Simulation summary

According to PET-MAD-S 1.6 (machine-learned potential), AgPbF6 (space group P-1) has a volume per atom of 15.6 Å^3/atom.
At the rev-vdW-DF2 level, tungsten dioxydifluoride (space group Pmc2₁) (-2% (100) biaxial strain) shows a volume per atom of 18.9 Å^3/atom.
At the DFT-PBEsol level, Ga1 O4 Y1 Zn1 (space group R3m) shows a volume per atom of 12.2 Å^3/atom.
According to rev-vdW-DF2, C1 Hf1 O1 Pb1 (space group P3m1) has a volume per atom of 18.6 Å^3/atom.
At the DFT-PBE level, lanthanum titanium trioxide (space group P3̄m1) (5 GPa) shows a volume per atom of 12.9 Å^3/atom. Experimentally, LaTiO3 (Pm-3m) at ambient pressure has a volume of 12.05 Å³/atom (diffraction).
According to PBE+D3(BJ), Bi3 S1 Te2 (space group P3̄m1) has a volume per atom of 31.2 Å^3/atom.
According to MACE-MPA-0 (machine-learned potential), I1 Na1 O4 (space group F4̄3m) has a volume per atom of 23.4 Å^3/atom. Experiment gives I1 Na1 O4 (I41/a) a volume of 14.18 Å³/atom (diffraction).
According to rigid-ion Morse (force field), Mg1 O4 Zn3 (space group Pc) has a volume per atom of 11.7 Å^3/atom.
According to RPBE, cubic spinel cadmium indium oxide (-1% (110) biaxial strain) has a volume per atom of 15.0 Å^3/atom. Measurements on unstrained CdIn2O4 (Fd-3m) find a volume of 13.75 Å³/atom (diffraction).
According to DFT-PBE, Cr1 Fe1 O3 (space group R32) (+2.25% (112̄0) biaxial strain) has a volume per atom of 10.2 Å^3/atom.
According to DFT-PBEsol, BeSnCTe (space group I212121) has a volume per atom of 19.0 Å^3/atom.
According to non-SCC DFTB (tight binding), low quartz (silicon(IV) oxide) (10 GPa) has a volume per atom of 10.2 Å^3/atom. Measurements on SiO2 (P3221) at ambient pressure find a volume of 12.58 Å³/atom (298 K, diffraction).
At the PET-MAD-S 1.6 (machine-learned potential) level, Ag2 I3 (space group R3̄c) shows a volume per atom of 32.3 Å^3/atom.
At the PET-OMAD-S (machine-learned potential) level, Ag1 Cl6 K2 Lu1 (space group Fm3̄m) shows a volume per atom of 27.6 Å^3/atom.
At the PET-OMat-S (machine-learned potential) level, Ge1 Nb2 (space group P3̄m1) shows a volume per atom of 18.5 Å^3/atom.
According to PET-OMat-S (machine-learned potential), L21 Ni₂CuSn has a volume per atom of 13.3 Å^3/atom. In the lab, Ni2CuSn (Fm-3m) shows a volume of 13.05 Å³/atom (diffraction).
According to DFT-PBEsol, PtBi2 (space group P-3m1) (started as P-3m1) has a volume per atom of 26.4 Å^3/atom. Experimentally, PtBi2 (Pa-3) has a volume of 25.08 Å³/atom (diffraction).
According to DFT-PBEsol, Na3SbAs2Cl2 (space group Fmm2) (at 3 GPa) has a volume per atom of 21.5 Å^3/atom.
According to PET-OMAD-S (machine-learned potential), Ba3 O9 Ru2 Zr1 (space group P6₃/mmc) (-2.4% (0001) biaxial strain) has a volume per atom of 13.2 Å^3/atom. In the lab, unstrained Ba3 O9 Ru2 Zr1 (P63/mmc) shows a volume of 13.76 Å³/atom (diffraction).
According to MACE-MPA-0 (machine-learned potential), C1 Nb1 V1 (space group P3m1) has a volume per atom of 12.6 Å^3/atom.
At the MACE-MPA-0+D3(BJ) (machine-learned potential) level, HfTiO4 (space group Pc) shows a volume per atom of 10.9 Å^3/atom.
At the DFT-PBEsol level, Ni4AlAs3 (space group P-6m2) (-1.5% uniaxial strain along [0001]) shows a volume per atom of 13.7 Å^3/atom.
According to PET-OMat-S (machine-learned potential), C1 Nb2 Ru1 (space group P6₃/mmc) has a volume per atom of 14.1 Å^3/atom.
According to SevenNet-l3i5 (machine-learned potential), SnGeO4 (space group Cmmm) (+3% biaxial strain in the (001) plane) has a volume per atom of 11.6 Å^3/atom.
According to PET-OMAD-S (machine-learned potential), Rb2NbCl6 (space group Fm-3m) has a volume per atom of 27.4 Å^3/atom.
According to DFT (LDA), PbZnSe2 (space group P3m1) has a volume per atom of 24.7 Å^3/atom.
According to SevenNet-l3i5 (machine-learned potential), Si2CO6 (space group C222) has a volume per atom of 11.8 Å^3/atom.
At the DFT-r2SCAN level, Nb1 Ni3 (space group Pmmn) (+1.2% (010) biaxial strain) shows a volume per atom of 12.2 Å^3/atom. Experimentally, unstrained Nb1 Ni3 (Pmmn) has a volume of 12.44 Å³/atom (diffraction).
At the rSCAN level, chromium disilicide (space group P6₄22) (+1.2% [0001] uniaxial strain) shows a volume per atom of 11.7 Å^3/atom. Experiment gives unstrained CrSi2 (P6422) a volume of 12.02 Å³/atom (diffraction).
At the PET-MAD-S 1.6 (machine-learned potential) level, RuIr3O8 (space group C2/m) shows a volume per atom of 10.6 Å^3/atom.
According to DFT-PBE, C6 Hf5 Nb1 (space group C2/m) has a volume per atom of 12.3 Å^3/atom.
According to DFT-PBEsol, Si2GeC (space group P-4m2) (+0.8% uniaxial strain along [110]) has a volume per atom of 15.1 Å^3/atom.